Computed values

- cubic trihafnium tetranitride (space group I$\bar{4}$3d, cubic): vdW-DF3-opt2 lattice constant a 6.679 angstrom; vs lab value: a = 6.702 Å (powder)
- F$_{12}$H$_{24}$N$_6$O$_{12}$S$_3$Sb$_4$ (space group P3, trigonal): r2SCAN+rVV10 lattice constant a 16.797 angstrom, unit-cell edge length c 7.415 angstrom; vs lab value: a = 17.104, c = 7.543 Å (trigonal, single crystal, 298 K, X-ray diffraction)
- cubic perovskite CsCaCl3 (space group Pm-3m): B3LYP lattice constant a 5.502 angstrom; vs lab value: a = 5.399 Å (cubic perovskite, 260 K, neutron powder diffraction)
- Sc-Au compound ScAu$_2$ (space group I4/mmm, tetragonal): optB86b-vdW lattice constant a 3.533 angstrom, unit-cell edge length c 8.749 angstrom; vs lab value: a = 3.508, c = 8.725 Å (MoSi2 type)